1. S3SeW2 in P3m1, trigonal: rev-vdW-DF2 density ρ 8.199 g/cm³, average nearest-neighbour interatomic distance 2.452 Å, unit-cell parameter a 3.209 Å, length of lattice vector c 24.66 Å, mean distance d_avg of the 6 nearest atoms from the W site 2.464 Å
2. O4SiTi in F-43m, cubic: GGA-PBE density ρ 1.851 g/cm³, average nearest-neighbour interatomic distance 1.662 Å, unit-cell parameter a 7.948 Å, mean distance d_avg of the 4 nearest atoms from the Ti site 1.809 Å
3. Ca3Ru2 in P4132: GGA-PBEsol density ρ 5.027 g/cm³, average nearest-neighbour interatomic distance 2.852 Å, unit-cell parameter a 7.524 Å, mean distance d_avg of the 12 nearest atoms from the Ca site 3.155 Å
4. Cu3Pt in P-6m2, hexagonal: GGA-PBEsol density ρ 12.80 g/cm³, average nearest-neighbour interatomic distance 2.535 Å, unit-cell parameter a 2.628 Å, length of lattice vector c 8.362 Å, mean distance d_avg of the 12 nearest atoms from the Pt site 2.646 Å
5. bcc Fe in Im-3m, -1.2% uniaxial strain along [001]: GGA-PBEsol density ρ 8.604 g/cm³, average nearest-neighbour interatomic distance 2.410 Å, minimum first-shell distance around Fe 2.410 Å, maximum first-shell Fe–neighbour separation r_max 2.410 Å, mean lateral strain ε_lat 0.398 %; vs experiment: unstrained Fe (bc cubic, Im-3m): density = 7.86 g/cm³ (293 K)
6. simple cubic Sn: GGA-PBEsol density ρ 7.073 g/cm³, average nearest-neighbour interatomic distance 3.032 Å, unit-cell parameter a 3.032 Å, mean distance d_avg of the 6 nearest atoms from the Sn site 3.032 Å; vs experiment: Sn (phase not stated): density = 7.3 g/cm³ (293 K, higher of two allotrope values)
7. LiPb in P-6m2, hexagonal: GGA-PBEsol density ρ 7.751 g/cm³, average nearest-neighbour interatomic distance 3.021 Å, unit-cell parameter a 3.394 Å, length of lattice vector c 4.598 Å, mean distance d_avg of the 12 nearest atoms from the Li site 3.208 Å
8. InAlN2 in P3m1, P3m1 order with 38% unlike pairs: GGA-PBE density ρ 5.316 g/cm³, average nearest-neighbour interatomic distance 1.977 Å, unit-cell parameter a 3.340 Å, length of lattice vector c 21.96 Å
9. B2 MgAg in Pm-3m, -1.5% biaxial strain in the (001) plane: GGA-PBE density ρ 5.999 g/cm³, average nearest-neighbour interatomic distance 2.876 Å, minimum first-shell distance around Mg 2.876 Å, maximum first-shell Mg–neighbour separation r_max 2.876 Å, perpendicular strain ε⊥ along the (001) normal 1.801 %; vs experiment: unstrained MgAg (beta', Pm-3m): density = 6.07 g/cm³ (single crystal, 200 K)
10. BaCaHf2O6 in Fm-3m, cubic: r2SCAN meta-GGA density ρ 7.420 g/cm³, average nearest-neighbour interatomic distance 2.237 Å, unit-cell parameter a 8.264 Å, mean distance d_avg of the 6 nearest atoms from the Hf site 2.066 Å
11. Co2GeSi in Pmn21, orthorhombic: GGA-PBEsol density ρ 7.590 g/cm³, average nearest-neighbour interatomic distance 2.285 Å, unit-cell parameter a 2.961 Å, b 5.386 Å, length of lattice vector c 5.997 Å, mean distance d_avg of the 10 nearest atoms from the Co site 2.516 Å
12. AgCl6CsInK in P42/mmc, tetragonal: GGA-PBEsol density ρ 3.624 g/cm³, average nearest-neighbour interatomic distance 2.747 Å, unit-cell parameter a 7.350 Å, length of lattice vector c 10.30 Å
13. MgF2 in Imma: GGA-PBEsol density ρ 1.903 g/cm³, average nearest-neighbour interatomic distance 1.907 Å, unit-cell parameter a 3.865 Å, b 6.352 Å, length of lattice vector c 8.860 Å, shortest Mg nearest-neighbor distance 1.868 Å; vs experiment: MgF2 (P42/mnm): density = 3.18 g/cm³ (Irtran-1)
14. MoN3Zr2 in P-3m1, trigonal: GGA-PBE density ρ 7.752 g/cm³, average nearest-neighbour interatomic distance 2.240 Å, unit-cell parameter a 3.220 Å, length of lattice vector c 7.642 Å, mean distance d_avg of the 6 nearest atoms from the Mo site 2.217 Å
15. AlGa3N4 in P3m1, trigonal: r2SCAN meta-GGA density ρ 5.447 g/cm³, average nearest-neighbour interatomic distance 1.923 Å, unit-cell parameter a 3.163 Å, length of lattice vector c 10.28 Å, mean distance d_avg of the 4 nearest atoms from the Al site 1.908 Å
16. Zr3Ti3C4 in P3m1: GGA-PBEsol density ρ 5.623 g/cm³, average nearest-neighbour interatomic distance 2.168 Å, unit-cell parameter a 3.176 Å, average distance from the Zr site to its first coordination shell 2.263 Å
17. Ag3Pt in Pm-3m, cubic: GGA-PBEsol density ρ 13.38 g/cm³, average nearest-neighbour interatomic distance 2.834 Å, unit-cell parameter a 4.007 Å, mean distance d_avg of the 12 nearest atoms from the Ag site 2.834 Å
18. HfSiC2 in P63mc: GGA-PBE density ρ 7.151 g/cm³, average nearest-neighbour interatomic distance 1.959 Å, unit-cell parameter a 3.379 Å, length of lattice vector c 10.83 Å, mean distance d_avg of the 4 nearest atoms from the Hf site 2.136 Å
19. CuYZn in Imm2, orthorhombic: GGA-PBE density ρ 6.316 g/cm³, average nearest-neighbour interatomic distance 2.690 Å, unit-cell parameter a 4.390 Å, b 7.050 Å, length of lattice vector c 7.401 Å, mean distance d_avg of the 14 nearest atoms from the Y site 3.163 Å
20. OSSn in P4/nmm, tetragonal: GGA-PBEsol density ρ 5.910 g/cm³, average nearest-neighbour interatomic distance 2.383 Å, unit-cell parameter a 3.533 Å, length of lattice vector c 7.506 Å, mean distance d_avg of the 4 nearest atoms from the Sn site 2.168 Å; vs experiment: OSSn (phase not stated): density = 5.31 g/cm³ (experimental, not X-ray)
21. HgN2Sn in P-6m2, hexagonal: PBE+D3(BJ) density ρ 8.095 g/cm³, average nearest-neighbour interatomic distance 2.105 Å, unit-cell parameter a 3.646 Å, length of lattice vector c 6.187 Å, mean distance d_avg of the 3 nearest atoms from the Sn site 2.105 Å
22. Li6PAs in P4/mmm: GGA-PBEsol density ρ 2.137 g/cm³, average nearest-neighbour interatomic distance 2.680 Å, unit-cell parameter a 3.858 Å, length of lattice vector c 7.702 Å, mean distance d_avg of the 12 nearest atoms from the Li site 2.727 Å
23. B2 AlNi: DFT-LDA density ρ 6.257 g/cm³, average nearest-neighbour interatomic distance 2.453 Å, unit-cell parameter a 2.833 Å, mean distance d_avg of the 8 nearest atoms from the Ni site 2.453 Å; vs experiment: density = 5.86 g/cm³, a = 2.88 Å (B2, kappa-iii precipitate in cast nickel-aluminium bronze)
24. O6SSn3 in Cmcm, orthorhombic: rev-vdW-DF2 density ρ 4.725 g/cm³, average nearest-neighbour interatomic distance 1.856 Å, unit-cell parameter a 10.09 Å, b 11.80 Å, length of lattice vector c 5.716 Å, average distance from the Sn site to its first coordination shell 2.256 Å; vs experiment: O6SSn3 (orthorhombic): density = 4.48 g/cm³
25. KLiSe6Ta2 in R3, rhombohedral: GGA-PBEsol density ρ 6.215 g/cm³, average nearest-neighbour interatomic distance 2.561 Å, unit-cell parameter a 6.922 Å, length of lattice vector c 17.03 Å, average distance from the Se site to its first coordination shell 2.622 Å
26. PdSe2 in Pbca, orthorhombic: rev-vdW-DF2 density ρ 7.273 g/cm³, average nearest-neighbour interatomic distance 2.505 Å, unit-cell parameter a 6.184 Å, b 6.254 Å, length of lattice vector c 6.243 Å, shortest Pd nearest-neighbor distance 2.588 Å; vs experiment: density = 6.77 g/cm³ (distorted pyrite-type orthorhombic), a = 5.72, b = 5.8, c = 7.67 Å (diffraction, on the paper's own axes)
27. BiSbSe3 in C2/m, monoclinic: PBE+D3(BJ) density ρ 6.916 g/cm³, average nearest-neighbour interatomic distance 2.844 Å, unit-cell parameter a 18.98 Å, b 4.082 Å, length of lattice vector c 7.088 Å, angle between the a and c axes of the conventional cell 97.05 °
28. Al2B6Mn in C2/m, monoclinic: GGA-PBEsol density ρ 3.962 g/cm³, average nearest-neighbour interatomic distance 1.899 Å, unit-cell parameter a 8.047 Å, b 2.965 Å, length of lattice vector c 6.144 Å, angle between the a and c axes of the conventional cell 96.49 °
29. Ag2Cu2O6Te in C2/m, monoclinic: GGA-PBEsol density ρ 6.181 g/cm³, average nearest-neighbour interatomic distance 1.986 Å, unit-cell parameter a 5.600 Å, b 8.798 Å, length of lattice vector c 6.184 Å, angle between the a and c axes of the conventional cell 92.71 °
30. BaCaO6Sn2 in Pmm2, orthorhombic: GGA-PBEsol density ρ 6.210 g/cm³, average nearest-neighbour interatomic distance 2.152 Å, unit-cell parameter a 4.070 Å, b 5.768 Å, length of lattice vector c 5.819 Å, mean distance d_avg of the 6 nearest atoms from the Sn site 2.047 Å
31. N6W5Zr in P-31m, trigonal: GGA-PBE density ρ 14.42 g/cm³, average nearest-neighbour interatomic distance 2.196 Å, unit-cell parameter a 4.999 Å, length of lattice vector c 5.822 Å, mean distance d_avg of the 6 nearest atoms from the Zr site 2.258 Å
32. In6GaP7 in R3m: GGA-PBEsol density ρ 4.697 g/cm³, average nearest-neighbour interatomic distance 2.502 Å, unit-cell parameter a 4.113 Å, length of lattice vector c 70.61 Å, mean distance d_avg of the 4 nearest atoms from the P site 2.520 Å